DFT results

| Formula | Space group | Case | measured | Method | Remark | Result |
|---|---|---|---|---|---|---|
| Cd3Zn3SSe5 | P3m1 | - | - | PBEsol | - | formation energy -0.6 eV/atom |
| silver gold oxide AgAu3O2 | R-3m | +0.75% biaxial strain parallel to (0001) | - | HSE06@PBE | - | calculated band gap 1.6 eV |
| SiGe | P3m1 | +3.6% biaxial strain in the (0001) plane | - | GFN1-xTB (tight binding) | - | lowest optical phonon at the zone centre (negative if imaginary) 57.90 cm⁻¹ |
| aluminum indium gallium nitride Al4In7GaN12 | P3m1 | - | - | vdW-DF-cx | - | hole mass (harmonic mean over directions) 0.242 m_e |
| Zr3Hf2Se10 | I4/mmm | at 1.5 GPa | - | r2SCAN+rVV10 | - | calculated band gap 0.0 eV |
| RuTiCN | P63mc | under 6 GPa pressure | - | r2SCAN | - | density of states within about 0.2 eV of the Fermi level 0.417 states/eV per atom |
| wurtzite ZnTe | P63mc | - | ZnTe (P63mc): band gap 2.3 eV (nanostructure, micro-photoluminescence of single nanowires at room temperature) | PBE0@PBE | - | calculated smallest direct gap 2.915 eV |
| SnGeTe2 | C2/m | +1.5% biaxial strain parallel to (100) | - | r2SCAN | - | volume 30 Å³/atom |
| intermetallic TiW | Cmmm | +1% biaxial strain parallel to (001) | - | PET-OMat-S (machine-learned potential) | - | volume 16 Å³/atom |
| Pb4S2SeTe | Pm | +1.5% biaxial strain parallel to (100) | - | rev-vdW-DF2 | - | volume 30 Å³/atom |
| intermetallic Mn2CuZn | P4/mmm | - | - | revTPSS | not the ground state | calculated band gap 0.0 eV |
| intermetallic Co2Ni2Cu | R3m | +1.5% biaxial strain parallel to (0001) | - | LDA | - | volume 10 Å³/atom |
| intermetallic Fe5Ni2Pt | Pm | under 6 GPa pressure | - | PBE | - | magnetic moment 1.8 μB/atom |
| GaAl4BN6 | P3m1 | - | - | PBEsol | - | electron effective mass 0.32 m_e |
| Al2BN3 | P63mc | - | - | LDA | - | hole mass (harmonic mean over directions) 0.792 m_e |
| intermetallic Al12PbSn | P4/mmm | under 6 GPa pressure | - | PBEsol | - | calculated band gap 0.0 eV |
| wurtzite SiC | - | hexagonal wurtzite as starting point | volume 10.34 Å³/atom (diffraction) | r2SCAN | - | volume 10 Å³/atom |
| iron cobalt boride Fe3CoB4 | Pm | -2% [001] uniaxial strain | - | PBEsol | - | magnetic moment 0.4 μB/atom |
| tungsten molybdenum oxide WMoO4 | P-6m2 | - | - | PBE | - | electron effective mass 0.64 m_e |
| scandium indium nitride Sc3In2N5 | C2/m | - | - | PBE | - | volume 12 Å³/atom |
| β-HgS | - | lattice parameters set to CdS values | unstrained HgS (cinnabar, P3121): longitudinal speed of sound 2.4 km/s, transverse speed of sound 1.27 km/s; unstrained HgS (phase not stated): Debye temperature 152 K (calorimetric, extrapolated to 0 K) | PBEsol | - | longitudinal speed of sound in a polycrystal 3.396 km/s; transverse speed of sound in a polycrystal 1.371 km/s; elastic Debye temperature 158.7 K |
| SnGeSi4N8 | Pm | -1.2% [100] uniaxial strain | - | GFN1-xTB (tight binding) | - | volume 12 Å³/atom |
| Ag2Al3 | P-3m1 | -4.5% uniaxial strain along [0001] | - | PBE | - | calculated band gap 0.0 eV |
| tantalum niobium carbide Ta6NbC7 | Immm | +2% biaxial strain parallel to (010) | - | r2SCAN | doubtful | energy relative to the unstrained cell 22.26 meV/atom |
| LiMgSn | P63/mmc | - | - | PET-OMAD-S (machine-learned potential) | - | elastic constant C44 15.35 GPa; Poisson's ratio (Hill average) 0.302; longitudinal speed of sound in a polycrystal 3.878 km/s; transverse speed of sound in a polycrystal 2.064 km/s; elastic Debye temperature 246.6 K |
| tantalum selenide TaSe2 | - | two-dimensional (2D) nanosheet, uniaxial ε = +3% along the shortest lattice translation | - | WC | - | density of states within about 0.2 eV of the Fermi level 0.779 states/eV per atom |
| Ti6CN5 | P2/m | - | - | PBEsol | - | lattice constant a 5.171 Å; lattice constant b 2.981 Å; lattice constant c 7.306 Å; density 5.444 g/cm³; mean distance to the nearest neighbour 2.102 Å; β of the conventional cell 90.05 ° |
| WNi2Al | Fm-3m | at 4 GPa | - | PBEsol | - | calculated band gap 0.0 eV |
| hafnium titanium vanadium oxide HfTiV2O8 | Pm | - | - | r2SCAN | - | density of states within about 0.4 eV of the Fermi level 0.128 states/eV per atom; spin polarisation near the Fermi level 99.00 %; largest spin moment on one atom 1.070 μB |
| Ti2S3Se | P3m1 | - | - | GFN1-xTB (tight binding) | doubtful: it relaxed to a cell whose proportions differ from the given one's by over 8% | density of states within about 0.2 eV of the Fermi level 0.487 states/eV per atom |
| MgPb2S2Se | Immm | -3.6% biaxial strain parallel to (001) | - | PBE | - | lattice constant a 3.924 Å; lattice constant b 5.677 Å; lattice constant c 12.84 Å; density 6.755 g/cm³; mean distance to the nearest neighbour 2.759 Å; shortest distance from Mg to its first shell of neighbours 2.656 Å |
| Cd4Hg2SeSTe4 | C2 | - | - | HSE06 | - | calculated smallest direct gap 0.839 eV |